Q: What does PET-OMat-S (machine-learned potential) give for CSi6Sn3 (Imm2) ((001) plane strained biaxially by +1%)?
A: The lowest zone-centre optic mode frequency (negative when imaginary) is 53.27 1/cm.

Task: estimate the DFT (r2SCAN) result for Ni3Rh (I4/mmm).
Answer: net spin moment 0.83 Bohr magnetons per atom

Task: estimate the DFT (PBEsol) result for InY2Zn (Fm-3m) ((110) plane strained biaxially by +1%).
Answer: density of electronic states g(E) within roughly 0.2 eV on either side of the Fermi level 0.741 states/eV per atom, mean Fermi velocity ⟨v_F⟩ 3.121 10⁵ m/s, energy relative to the unstrained structure 1.998 meV atom⁻¹ and mean in-plane stress σ_∥ (positive = tensile) 1.332 GPa

Q: What does hybrid DFT (HSE06) give for CMgN2 (R-3m)?
A: The mean atomic volume is 10.9 Å^3/atom.

Q: What does DFT (PBEsol) give for Ag4CuPt (C2/m) (remark: without LO-TO splitting)?
A: The ω_max(Γ) is 204 1/cm.

Q: What does r2SCAN+rVV10 give for 2H-MoTe2 (+1% [11-20] uniaxial strain, lateral dimensions fixed)?
A: The average distance from each atom to its closest neighbor is 2.723 Å, the shortest Mo–neighbor distance in the first coordination shell is 2.723 Å and the longest Mo bond length in the first coordination shell is 2.730 Å.

Q: What does DFT (r2SCAN) give for Al2As4In3P (R3m)?
A: The lowest zone-centre optic mode frequency (negative when imaginary) is 36.07 1/cm.

Task: estimate the MACE-MPA-0 (machine-learned potential) result for AsZr2 (P4/nmm) (remark: without LO-TO splitting).
Answer: ω_max(Γ) 268 1/cm

Q: What does DFT (r2SCAN) give for rhombohedral Cl3CsGe (R3m)?
A: The lowest zone-centre optic mode frequency (negative when imaginary) is 38.38 1/cm.

Task: estimate the r2SCAN+rVV10 result for Cd3GeI8 (R-3m) ((0001) plane strained biaxially by -0.5%) (remark: without LO-TO splitting).
Answer: ω_max(Γ) 154 1/cm

Task: estimate the DFT (PBEsol) result for AlAsGa4P4 (I-4m2).
Answer: lowest zone-centre optic mode frequency (negative when imaginary) 69.17 1/cm

Q: What does DFT (r2SCAN) give for GaAl2As3 (P3m1)?
A: The lattice parameter a is 4.013 Å, the c-axis length is 9.824 Å, the mass density is 4.224 g/cc, the average distance from each atom to its closest neighbor is 2.455 Å, the shortest As–neighbor distance in the first coordination shell is 2.454 Å and the longest As bond length in the first coordination shell is 2.461 Å.

Task: estimate the DFT (PBEsol) result for K2NiF4-type O4Sr2Ti (applied [110]–[001] shear of +3.6%).
Answer: lowest zone-centre optic mode frequency (negative when imaginary) 112.6 1/cm, direction-averaged optical dielectric constant 5.033 and isotropically averaged refractive index n(λ → ∞) 2.244
Measurements on unstrained O4Sr2Ti (I4/mmm) find an electronic permittivity of 4.5 (powder, infrared reflectivity fit).

Task: estimate the PET-OMat-S (machine-learned potential) result for Ba2GaIn2Si5 (Amm2).
Answer: bulk modulus B_0 52 GPa

Task: estimate the DFT (r2SCAN) result for kagome-staircase Ni3O8V2.
Answer: net spin moment 0.46 Bohr magnetons per atom

Task: estimate the HISS result for Hg3Mg2PbSe3Te3 (Cm).
Answer: computed min. direct gap 1.543 eV and harmonic average of the effective mass of holes over crystal directions 0.278 m_e

Q: What does PBEsol+SOC give for Ag4CoFePd6 (I4/mmm) (remark: not the ground state)?
A: The net spin moment is 0.51 Bohr magnetons per atom.

Q: What does TASK give for Ga2AsP (P-4m2) (4 + 4 superlattice)?
A: The computed bandgap is 1.96 eV.
Experimentally, Ga2AsP (alloy, F-43m) has a band gap of 2.0 eV (300 K).

Q: What does DFT (PBEsol) give for Al4Ir2MoNb (P-4m2)?
A: The formation energy is -0.39 eV atom⁻¹.

Q: What does PET-MAD-S 1.6 (machine-learned potential) give for CuInTe2 (I-42d)?
A: The average κ_L at 300 K is 8.654 W m-1 K-1, the lattice thermal conductivity κ_⊥ (normal to c) at 300 K is 8.659 W m-1 K-1, the c-axis phonon thermal conductivity κ_ph at T = 300 K is 8.644 W m-1 K-1 and the orientation-averaged phonon thermal conductivity at 300 K for isotopically pure material is 8.779 W m-1 K-1.
In experiments on CuInTe2 (I-42d), the thermal conductivity is 4.9 W/(m K) (chalcopyrite, 300 K).

Task: estimate the PET-MAD-S 1.6 (machine-learned potential) result for Pt2ScZn (I4/mmm) (remark: without LO-TO splitting).
Answer: ω_max(Γ) 264 1/cm

Task: estimate the DFT (r2SCAN) result for Rh6TaV (P4/mmm).
Answer: mass density 12.64 g/cc, average distance from each atom to its closest neighbor 2.675 Å, lattice parameter a 5.409 Å, c-axis length 3.814 Å and average of the 12 shortest interatomic distances from the Ta site 2.719 Å

Q: What does TM give for Cs3PS3 (R3m) (+1.5% [1-100] uniaxial strain, lateral dimensions fixed)?
A: The energy relative to the unstrained structure is 0.537 meV atom⁻¹ and the σ_uniaxial (tensile > 0) is 0.394 GPa.

Q: What does DFT (r2SCAN) give for NiSi (Pmmn) (+1.5% shear strain between [010] and [100])?
A: The computed bandgap is 0.00 eV.
Measurements on unstrained NiSi (Pnma) find a band gap of 0 eV (metallic, no gap).